Q: What does PET-MAD-S 1.6 (machine-learned potential) give for a sheet of TaAsCl (remark: without LO-TO splitting)?
A: The maximum zone-center phonon frequency (no LO-TO splitting) is 299 cm⁻¹.

Task: estimate the r2SCAN result for zinc blende InAs in F-43m, cubic (-1% uniaxial strain parallel to [001]).
Answer: atomic volume 28 Å³ per atom
Experiment gives unstrained InAs (F-43m) a volume of 27.79 Å³/atom (diffraction).